Calculated properties

Calculations on Hg4S3Te (space group I-42m, no. 121) (biaxially strained by +2.4% in the (001) plane) with PBEsol yield a lattice constant a of 6.194 angstrom, a c-axis length of 23.23 angstrom, a theoretical density of 7.647 g/cm^3, an average nearest-neighbor distance of 2.594 angstrom, a minimum distance from Te to its nearest neighbors of 2.767 angstrom and a largest Te–ligand distance in the first coordination shell of 2.800 angstrom.
With PBEsol, we obtain for Co2AgAl2 (space group R-3m) a lattice constant a of 2.729 angstrom, a c-axis length of 30.92 angstrom, a theoretical density of 6.985 g/cm^3 and an average nearest-neighbor distance of 2.498 angstrom.
Calculations on GeSi2 (space group Imma) (at 1.5 GPa) with PBEsol yield a lattice constant a of 3.879 angstrom, a length of lattice vector b of 11.64 angstrom, a c-axis length of 5.484 angstrom, a theoretical density of 3.455 g/cm^3, an average nearest-neighbor distance of 2.359 angstrom and a minimum distance from Si to its nearest neighbors of 2.341 angstrom.
Calculations on MoTiTe4 (space group P4/mmm, no. 123) (biaxially strained by +0.75% in the (001) plane) with PBEsol yield a lattice constant a of 4.774 angstrom, a c-axis length of 6.599 angstrom, a theoretical density of 7.224 g/cm^3, an average nearest-neighbor distance of 2.891 angstrom, a minimum distance from Ti to its nearest neighbors of 2.918 angstrom and a largest Ti–ligand distance in the first coordination shell of 2.918 angstrom.
In experiments on PbNb0.5Fe0.5O3 (alloy, rhombohedral perovskite, R3m), the density is 8.47 g/cm³ (ceramic, 298 K, X-ray density, X-ray diffraction). Calculations on Pb2FeNbO6 (space group Pmm2, no. 25) (antiferromagnetic order between adjacent (001) planes) with PBEsol yield a lattice constant a of 3.922 angstrom, a length of lattice vector b of 8.021 angstrom, a c-axis length of 4.038 angstrom, a theoretical density of 8.615 g/cm^3 and an average nearest-neighbor distance of 2.038 angstrom.
With PBEsol, we obtain for Mn3Fe3Ga2 (space group Amm2, no. 38) (biaxially strained by -3% in the (010) plane) a lattice constant a of 3.961 angstrom, a length of lattice vector b of 5.434 angstrom, a c-axis length of 8.567 angstrom, a theoretical density of 8.496 g/cm^3, an average nearest-neighbor distance of 2.427 angstrom and a minimum distance from Mn to its nearest neighbors of 2.400 angstrom.
Measurements on NiFe (tetrataenite, P4/mmm) find a density of 8.275 g/cm³ (calculated from cell). With PBEsol, we obtain for NiFe (space group R-3m) a lattice constant a of 2.480 angstrom, a c-axis length of 12.24 angstrom, a theoretical density of 8.753 g/cm^3 and an average nearest-neighbor distance of 2.480 angstrom.
Calculations on GaAlNAs (space group P3m1) (-3% biaxial strain in the (0001) plane) with PBEsol yield a lattice constant a of 3.415 angstrom, a c-axis length of 6.095 angstrom, a theoretical density of 5.008 g/cm^3, an average nearest-neighbor distance of 2.069 angstrom, a minimum distance from As to its nearest neighbors of 2.310 angstrom and a largest As–ligand distance in the first coordination shell of 2.481 angstrom.
With PBE+U, we obtain for Tl2VF5 (space group Cmcm, no. 63) a lattice constant a of 9.362 angstrom, a length of lattice vector b of 8.862 angstrom and a c-axis length of 8.023 angstrom.
With PBEsol, we obtain for Li2VSe2 (space group P-4m2, no. 115) (P-4m2-ordered, unlike-pair fraction 67%) a lattice constant a of 4.162 angstrom, a c-axis length of 5.922 angstrom, a theoretical density of 3.605 g/cm^3 and an average nearest-neighbor distance of 2.525 angstrom.
Experiment gives TiCu (amorphous) at ambient pressure a density of 6.25 g/cm³. Experiment gives TiCu (γ, B11, P4/nmm) at ambient pressure a = 3.12, c = 5.9 Å. With PBEsol, we obtain for gamma-TiCu (space group P4/nmm, no. 129) (under 5 GPa) a lattice constant a of 3.042 angstrom, a c-axis length of 5.787 angstrom, a theoretical density of 6.907 g/cm^3, an average nearest-neighbor distance of 2.538 angstrom, a minimum distance from Cu to its nearest neighbors of 2.498 angstrom and a largest Cu–ligand distance in the first coordination shell of 2.692 angstrom.
In the lab, NaPt2 (Fd-3m) shows a = 7.48 Å (C15 Cu2Mg type). With PBEsol, we obtain for C15 NaPt2 a lattice constant a of 7.478 angstrom, a theoretical density of 13.12 g/cm^3 and an average nearest-neighbor distance of 2.796 angstrom.
Calculations on a 2D sheet of Ga4Te2SeS (uniaxial strain ε_xx = -2%, x ∥ shortest lattice vector) with PBEsol yield a lattice constant a of 3.786 angstrom, a length of lattice vector b of 6.672 angstrom, an average nearest-neighbor distance of 2.452 angstrom, a thickness excluding van der Waals radii of 5.191 angstrom, a minimum distance from Te to its nearest neighbors of 2.617 angstrom and a largest Te–ligand distance in the first coordination shell of 2.665 angstrom.
Calculations on TaMo3S6Se2 (space group Imm2, no. 44) ([100] axis strained uniaxially by +1%) with PBE+D3(BJ) yield a lattice constant a of 3.258 angstrom, a length of lattice vector b of 24.22 angstrom, a c-axis length of 5.570 angstrom, a theoretical density of 6.189 g/cm^3, an average nearest-neighbor distance of 2.430 angstrom and a minimum distance from S to its nearest neighbors of 2.395 angstrom.
Experiment gives CuO (C2/c) at ambient pressure a density of 6.4 g/cm³ (293 to 298 K). With PBE, we obtain for copper(II) oxide (CuO) (space group P42/mmc, no. 131) (under 6 GPa) a lattice constant a of 2.890 angstrom, a c-axis length of 5.149 angstrom, a theoretical density of 6.141 g/cm^3, an average nearest-neighbor distance of 1.935 angstrom, a minimum distance from Cu to its nearest neighbors of 1.935 angstrom and a largest Cu–ligand distance in the first coordination shell of 1.935 angstrom.
Calculations on Pt2Ni3 (space group I4/mmm) with PBE yield a lattice constant a of 2.698 angstrom, a c-axis length of 17.73 angstrom, a theoretical density of 14.56 g/cm^3 and an average nearest-neighbor distance of 2.533 angstrom.
In experiments on Mn3Ga (D0_3, Fm-3m), a = 5.91 Å (cubic, out-of-plane parameter, film on V (001)). In experiments on Mn3Ga (tetragonal, I4/mmm), the density is 7184 kg/m³ (300 K, from X-ray cell). With PBEsol, we obtain for cubic Mn3Ga (space group Fm-3m, no. 225) a lattice constant a of 5.703 angstrom, a theoretical density of 8.397 g/cm^3, an average nearest-neighbor distance of 2.470 angstrom, a minimum distance from Mn to its nearest neighbors of 2.470 angstrom and a largest Mn–ligand distance in the first coordination shell of 2.470 angstrom.
As measured, MnSe2O6 (P21/c) has a = 5.061, b = 6.66 Å (single crystal, single-crystal X-ray diffraction, on the paper's own axes). Calculations on MnSe2O6 (space group P21/c) (+3% uniaxial strain along [001]) with r2SCAN yield a lattice constant a of 5.102 angstrom, a length of lattice vector b of 6.613 angstrom, a c-axis length of 9.073 angstrom, a theoretical density of 4.059 g/cm^3, an average nearest-neighbor distance of 1.744 angstrom and a minimum distance from Se to its nearest neighbors of 1.719 angstrom.
Calculations on OsPAs (space group Pmn21, no. 31) (under 6 GPa) with PBE yield a lattice constant a of 2.956 angstrom, a length of lattice vector b of 5.269 angstrom, a c-axis length of 6.042 angstrom, a theoretical density of 10.45 g/cm^3, an average nearest-neighbor distance of 2.338 angstrom and a minimum distance from Os to its nearest neighbors of 2.326 angstrom.
With PBEsol, we obtain for InGaAl2O6 (space group R3) (-0.75% biaxial strain in the (0001) plane) a lattice constant a of 4.970 angstrom, a c-axis length of 13.63 angstrom, a theoretical density of 5.713 g/cm^3, an average nearest-neighbor distance of 1.905 angstrom, a minimum distance from O to its nearest neighbors of 1.860 angstrom and a largest O–ligand distance in the first coordination shell of 2.127 angstrom.
In the lab, unstrained HfTiO4 (Pbcn) shows a density of 7.21 g/cm³. Calculations on hafnium titanate (HfTiO4) (space group P21, no. 4) ([001] axis strained uniaxially by +2%) with r2SCAN yield a lattice constant a of 4.956 angstrom, a length of lattice vector b of 4.994 angstrom, a c-axis length of 5.236 angstrom, a theoretical density of 7.545 g/cm^3, an average nearest-neighbor distance of 1.982 angstrom and a minimum distance from O to its nearest neighbors of 1.870 angstrom.
With PBEsol, we obtain for HZO (HfZrO4) (space group P-4m2, no. 115) ([110] axis strained uniaxially by -0.8%) a lattice constant a of 3.559 angstrom, a c-axis length of 5.161 angstrom, a theoretical density of 8.479 g/cm^3, an average nearest-neighbor distance of 2.064 angstrom, a minimum distance from Zr to its nearest neighbors of 2.070 angstrom and a largest Zr–ligand distance in the first coordination shell of 2.070 angstrom.
Calculations on W3MoS4Se4 (space group P-6m2, no. 187) with PBE+D3(BJ) yield a lattice constant a of 3.213 angstrom, a c-axis length of 24.91 angstrom, a theoretical density of 8.139 g/cm^3 and an average nearest-neighbor distance of 2.470 angstrom.
With PBE+D3(BJ), we obtain for Bi2TeSe (space group P3m1, no. 156) ([1-100] axis strained uniaxially by -4.5%) a lattice constant a of 4.196 angstrom, a c-axis length of 23.59 angstrom, a theoretical density of 8.412 g/cm^3, an average nearest-neighbor distance of 2.993 angstrom, a minimum distance from Bi to its nearest neighbors of 2.861 angstrom and a largest Bi–ligand distance in the first coordination shell of 3.375 angstrom.